Task: estimate the HSE06+D3 result for GaPSe4 (P-42c).
Answer: calculated smallest valence-to-conduction band gap at the same k-point 2.827 eV

Task: estimate the PET-OMAD-S (machine-learned potential) result for BiAgO3 (No. 12) (remark: without LO-TO splitting).
Answer: top zone-centre optical mode 506 cm^-1

Task: estimate the PBEsol result for AlGaCo2 (No. 123).
Answer: second-order elastic constant C13 158.9 GPa, second-order elastic constant C33 278.5 GPa, second-order elastic constant C44 140.2 GPa, Hill-averaged Poisson ratio 0.289, isotropic aggregate V_P 6.466 km/s and S-wave velocity of the polycrystalline material 3.522 km/s

Q: What does PBEsol give for AlGa4N2As3 (No. 160)?
A: The elastic-constant Debye temperature T_D is 364.4 K.

Task: estimate the HSE12 result for Rh (No. 139).
Answer: calculated VBM–CBM gap 0.00 eV
Measurements on Rh (Fm-3m) find a band gap of 0 eV (a metal, no gap).

Task: estimate the LAK result for Ti2Ag (I4/mmm) (-0.5% uniaxial strain along [001]).
Answer: average volume per atom 18.0 Å³/atom

Q: What does HSE06 give for PtCoBaP2 (No. 119) (lattice parameters set to BaCoNiP2 values)?
A: The magnetic moment per atom is 0.34 μ_B/atom.

Q: What does PBEsol+U give for Co2BaF6 (No. 162) (uniaxial ε_[11-20] = +2.4%, ε_⊥ = 0)?
A: The calculated VBM–CBM gap is 3.30 eV.